First-principles data

Compound & Symmetry & System & Functional & Remark & Result & experimental value \\
\hline
bcc Fe & Im$\bar{3}$m & - & PBEsol & - & DOS near E$_F$ (about ±0.2 eV) 0.962 states/eV per atom; average electron speed at the Fermi level 3.988 10⁵ m/s; spin polarisation in the vicinity of the Fermi level 46.99 %; maximum local spin moment 2.231 Bohr magnetons & ordered moment = 2.2 μB (for Fe, neutron scattering) \\
tetragonal WP & I4$_1$md & - & PBE & - & DOS near E$_F$ (about ±0.2 eV) 0.550 states/eV per atom; average electron speed at the Fermi level 4.640 10⁵ m/s & - \\
hcp Zr & - & - & r²SCAN & - & DOS near E$_F$ (about ±0.2 eV) 0.851 states/eV per atom; average electron speed at the Fermi level 3.384 10⁵ m/s & - \\
quaternary Heusler VFeCoAl & F$\bar{4}$3m & (110)-oriented surface, 8.0 Å thick & PBEsol & - & DOS near E$_F$ (about ±0.2 eV) 0.813 states/eV per atom; spin polarisation in the vicinity of the Fermi level 0.46 %; maximum local spin moment 0.609 Bohr magnetons & - \\
HfNbO₄ & I4₁/a & (0 0 1) slab, 10.4 Å film & WC & - & DOS near E$_F$ (about ±0.2 eV) 0.558 states/eV per atom & - \\
tetragonal PtNiAl$_2$ & P4/mmm & (110)-oriented surface, 6.3 Å thick & PBEsol & - & DOS near E$_F$ (about ±0.2 eV) 0.473 states/eV per atom & - \\
tetragonal SnSb & I$\bar{4}$m2 & (100)-oriented surface, 8.9 Å thick & PBE & doubtful & DOS near E$_F$ (about ±0.2 eV) 0.438 states/eV per atom & - \\
tetragonal FeCoNi & I4mm & (100)-oriented surface, 6.1 Å thick & revPBE & - & DOS near E$_F$ (about ±0.2 eV) 0.955 states/eV per atom; spin polarisation in the vicinity of the Fermi level -67.50 %; maximum local spin moment 3.002 Bohr magnetons & - \\
orthorhombic TaW$_2$ & Fmmm & (001)-oriented surface, 6.8 Å thick & optB86b-vdW & - & DOS near E$_F$ (about ±0.2 eV) 0.944 states/eV per atom & - \\
orthorhombic TiNb$_2$N$_3$ & Cmcm & (010)-oriented surface, 15.3 Å thick & r²SCAN & - & DOS near E$_F$ (about ±0.2 eV) 0.405 states/eV per atom & - \\
SrSnP & P4/nmm & (100) surface, 4.3 Å film & PBEsol & - & DOS near E$_F$ (about ±0.2 eV) 0.347 states/eV per atom & - \\
hexagonal TiS & P$\bar{6}$m2 & (11$\bar{2}$0)-oriented surface, 8.1 Å thick & LDA & - & DOS near E$_F$ (about ±0.2 eV) 0.971 states/eV per atom & - \\
MnRh & - & (110) film, about 8 Å thick, with Re for the outermost Mn & revPBE & - & DOS near E$_F$ (about ±0.2 eV) 1.187 states/eV per atom; spin polarisation in the vicinity of the Fermi level 13.53 %; maximum local spin moment 2.969 Bohr magnetons & - \\
orthorhombic NbW$_3$C$_4$ & Imm2 & (100)-oriented surface, 7.4 Å thick & PBE & - & DOS near E$_F$ (about ±0.2 eV) 0.573 states/eV per atom & - \\
hexagonal CoAg & P$\bar{6}$m2 & (11$\bar{2}$0)-oriented surface, 9.3 Å thick & WC & - & DOS near E$_F$ (about ±0.2 eV) 1.176 states/eV per atom; spin polarisation in the vicinity of the Fermi level -71.32 %; maximum local spin moment 1.840 Bohr magnetons & - \\
FeB-type HfSi & - & (100)-oriented surface, 10.2 Å thick & LDA & doubtful: the k-mesh, or the interpolation on it, may be too coarse & DOS near E$_F$ (about ±0.2 eV) 0.468 states/eV per atom & - \\
tetragonal CrZrN$_2$ & P4/mmm & - & PBEsol & - & DOS near E$_F$ (about ±0.2 eV) 0.354 states/eV per atom; average electron speed at the Fermi level 5.784 10⁵ m/s; spin polarisation in the vicinity of the Fermi level 19.84 %; maximum local spin moment 2.423 Bohr magnetons & - \\
cubic HoN & Fm$\bar{3}$m & (001)-oriented surface, 4.8 Å thick & LDA & - & DOS near E$_F$ (about ±0.2 eV) 7.490 states/eV per atom; spin polarisation in the vicinity of the Fermi level -99.36 %; maximum local spin moment 3.797 Bohr magnetons & - \\
Fe$_2$AlB$_2$ MAB phase & - & (100)-oriented surface, 4.3 Å thick & PBEsol & - & DOS near E$_F$ (about ±0.2 eV) 0.884 states/eV per atom; spin polarisation in the vicinity of the Fermi level -33.53 %; maximum local spin moment 1.190 Bohr magnetons & - \\
TaMo & Cmmm & (010) surface, 11.6 Å film & PBE & - & DOS near E$_F$ (about ±0.2 eV) 0.836 states/eV per atom & - \\
YSn3 & Pm-3m & (111) surface, 10.6 Å film & PBEsol & doubtful & DOS near E$_F$ (about ±0.2 eV) 0.561 states/eV per atom & - \\
orthorhombic TiVO$_4$ & Cmmm & (010)-oriented surface, 9.9 Å thick & PBEsol & - & DOS near E$_F$ (about ±0.2 eV) 0.355 states/eV per atom; spin polarisation in the vicinity of the Fermi level 99.84 %; maximum local spin moment 1.342 Bohr magnetons & - \\
orthorhombic PtNiGeSi & Pmc2$_1$ & (010)-oriented surface, 17.7 Å thick & PBEsol & - & DOS near E$_F$ (about ±0.2 eV) 0.399 states/eV per atom & - \\
tetragonal YAg$_2$ & I4/mmm & (100)-oriented surface, 9.1 Å thick & PBE+SOC & - & DOS near E$_F$ (about ±0.2 eV) 0.592 states/eV per atom & - \\
face-centered tetragonal In & - & (100)-oriented surface, 7.7 Å thick & r²SCAN & doubtful & DOS near E$_F$ (about ±0.2 eV) 0.418 states/eV per atom & - \\
TiFe & - & (110) thin film, thickness ≈ 12 Å & AM05 & - & DOS near E$_F$ (about ±0.2 eV) 0.726 states/eV per atom & - \\
LaCu2 & P6/mmm & (11-20) surface, 10.7 Å film & PBEsol & - & DOS near E$_F$ (about ±0.2 eV) 0.828 states/eV per atom & - \\
SnGe3 & C2/m & (001) surface, 21.5 Å film, hydrogen-capped & PBE & doubtful & DOS near E$_F$ (about ±0.2 eV) 0.039 states/eV per atom & - \\
SrAg2As2 & P4/nmm & - & revPBE+D3(BJ) & - & DOS near E$_F$ (about ±0.2 eV) 0.280 states/eV per atom & - \\
W4Mo & Fmmm & - & PBE & - & DOS near E$_F$ (about ±0.2 eV) 0.499 states/eV per atom & - \\
face-centered cubic Ru & - & (110)-oriented surface, 6.7 Å thick & PBE & - & DOS near E$_F$ (about ±0.2 eV) 1.159 states/eV per atom & - \\
LiIrGa$_2$ & - & (110) thin film, ~8 Å thick, outermost Li replaced by Mg & RPBE & - & DOS near E$_F$ (about ±0.2 eV) 0.462 states/eV per atom & - \\